monoclinic GeSi2N4 (space group Pm), -2.4% biaxial strain parallel to (100), zero out-of-plane strain
functional: PBE
mean in-plane stress σ∥ (positive = tensile): -13.19 GPa

tetragonal La2O2Te (lanthanum oxytelluride) (space group I4/mmm), lattice fixed to that of Gd2O2Te
functional: PBEsol
average nearest-neighbor distance: 2.519 Å
mean bond length between the La site and its 4 nearest neighbours: 2.309 Å

CaSnSe2Te, two-dimensional (2D) nanosheet, lattice fixed to that of PbSnSe2Te
functional: HSE06
remark: doubtful: this k-mesh is coarse for a metal
electron work function: 5.44 eV

CsCl-type MnHg (space group Pm-3m), +1.5% biaxial strain in the (111) plane
functional: LDA
mean density of states in a window of roughly ±0.4 eV centred on EF: 0.698 states/eV per atom
maximum local spin moment: 3.757 Bohr magnetons
lab value: unstrained MnHg (Pm-3m): ordered moment = 3.9 μB (for Mn, neutron diffraction)

cristobalite-type boron arsenate
functional: LDA
minimum optical phonon frequency ω_min at the Γ point (imaginary modes negative): 213.9 cm-1

tetragonal HfZrGe2O8 (space group P-4m2)
functional: PBE
density ρ: 6.870 g/cm3
average nearest-neighbor distance: 1.958 Å
lattice constant a: 3.460 Å
c: 10.96 Å
mean bond length between the Ge site and its 4 nearest neighbours: 1.931 Å

xenotime YPO4 (space group I41/amd)
functional: PBEsol
density ρ: 4.292 g/cm3
average nearest-neighbor distance: 1.673 Å
lattice constant a: 6.883 Å
c: 6.006 Å
mean bond length between the Y site and its 8 nearest neighbours: 2.332 Å
lab value: density = 4.25 g/cm³ (xenotime), a = 6.885, c = 5.982 Å

orthorhombic CoNiGe2 (space group Pmn21), ε_biax = -1% in the (001) plane
functional: LDA
mean atomic volume: 12.4 Å³ per atom

cubic LiOsCa2O6 (space group Fm-3m)
functional: PBE
lattice constant a: 7.732 Å
density ρ: 5.364 g/cm3
average nearest-neighbor distance: 2.068 Å

face-centered cubic palladium
functional: PBEsol
elastic stiffness c44: 78.24 GPa
Hill-averaged Poisson ratio: 0.381
longitudinal sound speed in the polycrystalline material: 4.800 km s⁻¹
polycrystalline transverse sound velocity: 2.103 km s⁻¹
Debye temperature derived from elastic moduli: 289.3 K
lab value: C44 = 71.73 GPa (cubic, single crystal, 300 K), Poisson's ratio = 0.39 (296 K, annealed), longitudinal speed of sound = 4.57 km/s (ultrasonic), transverse speed of sound = 1932 m/s (polycrystal, 293 K), Debye temperature = 274 K (bulk value)

tetragonal La3Ti2N3O4 (space group I-4m2)
functional: PBE
E_form: -2.51 eV atom⁻¹

tetragonal LaYAl2O6 (space group I-42m), uniaxial strain ∥ [110]: +1.2%
functional: PBEsol
mean atomic volume: 10.5 Å³ per atom

brannerite-type manganese metavanadate (space group C2/m), ε_biax = -3% in the (010) plane
functional: PBEsol
lattice constant a: 8.989 Å
lattice parameter b: 3.565 Å
c: 6.362 Å
density ρ: 4.498 g/cm3
average nearest-neighbor distance: 1.759 Å
shortest Mn nearest-neighbour distance: 1.923 Å
lab value: MnV2O6 (C2/m): a = 9.301, b = 3.532, c = 6.752 Å (powder XRD, on the paper's own axes)

orthorhombic MnNi2Zn (space group Pmmm)
functional: PBE
mean atomic volume: 12.2 Å³ per atom

hexagonal InTe (indium monotelluride) (space group P-6m2)
functional: PET-MAD-S 1.6+D3(BJ) (machine-learned potential)
elastic stiffness c44: 9.83 GPa

tetragonal SnGeSi14 (space group P-42m)
functional: PBEsol
E_form: 0.04 eV atom⁻¹

trigonal TiW2 (space group P-3m1)
functional: PET-MAD-S 1.6 (machine-learned potential)
mean atomic volume: 16.0 Å³ per atom

beta-tin-type InSb (space group I-4m2)
functional: r²SCAN+D3(BJ)
mean atomic volume: 27.0 Å³ per atom
lab value: InSb (F-43m): volume = 33.85 Å³/atom (diffraction)

orthorhombic Pb2ZrSnO6 (space group Amm2), pressure: 9 GPa
functional: r²SCAN
mean atomic volume: 13.5 Å³ per atom

MgZn2O3 (space group P3m1), P3m1 order with 33% unlike pairs
functional: MACE-MPA-0+D3(BJ) (machine-learned potential)
mean atomic volume: 12.0 Å³ per atom

monoclinic HfSnI8 (space group P2)
functional: LDA
remark: doubtful
electron band mass: 0.99 m_0

hexagonal lanthanum(III) oxide, +3% biaxial strain parallel to (0001), zero out-of-plane strain
functional: r²SCAN
minimum optical phonon frequency ω_min at the Γ point (imaginary modes negative): 94.01 cm-1
average electronic part of the relative permittivity: 4.419
direction-averaged n(0): 2.102
Δn (ne − no): -0.011
lab value: unstrained La2O3 (P-3m1): electronic permittivity = 4 (refractive index squared), refractive index = 2.03 (at 589 nm)

monoclinic ZrSn2S6 (space group C2/m), ε_biax = -2.25% in the (001) plane
functional: rev-vdW-DF2
electron band mass: 0.67 m_0

orthorhombic ZrTa2Mn3Si6 (space group Immm)
functional: PBE
lattice constant a: 5.080 Å
lattice parameter b: 7.731 Å
c: 16.87 Å

monoclinic CaBrCl (calcium bromide chloride) (space group P2/m), +2.4% biaxial strain parallel to (001), zero out-of-plane strain
functional: PBEsol
minimum optical phonon frequency ω_min at the Γ point (imaginary modes negative): 21.64 cm-1
average electronic part of the relative permittivity: 2.992
direction-averaged n(0): 1.730

orthorhombic SnPbZrNbO6 (space group Imm2)
functional: SevenNet-l3i5 (machine-learned potential)
mean atomic volume: 14.6 Å³ per atom

rhombohedral Fe3Co2Pd2 (space group R3m), uniaxial strain ∥ [0001]: -3.6%
functional: PBEsol
mean density of states in a window of roughly ±0.2 eV centred on EF: 1.099 states/eV per atom
spin polarization near the Fermi level: -69.60 %
maximum local spin moment: 2.709 Bohr magnetons

LiWO3 (space group Pm-3m)
functional: optB86b-vdW
theoretical bandgap: 0.00 eV

hexagonal TaNbN2 (space group P-6m2)
functional: PET-OMat-S (machine-learned potential)
shear modulus (VRH average): 217.6 GPa
polycrystalline Young's modulus (Hill): 535.7 GPa
elastic stiffness c11: 615.0 GPa
elastic stiffness c12: 192.8 GPa
elastic stiffness c13: 151.3 GPa
elastic stiffness c33: 770.8 GPa

cubic LiCoSc2 (space group Fm-3m)
functional: LDA
theoretical bandgap: 0.00 eV

rhombohedral PbCdSe2 (space group R-3m)
functional: PBE
mh* (harmonic average over directions): 0.462 m_0
shear modulus (VRH average): 21.33 GPa
polycrystalline Young's modulus (Hill): 56.46 GPa
elastic stiffness c11: 80.34 GPa
elastic stiffness c12: 40.40 GPa

Zn3BiPAs2 (space group P-6m2)
functional: PBEsol
E_form: 0.18 eV atom⁻¹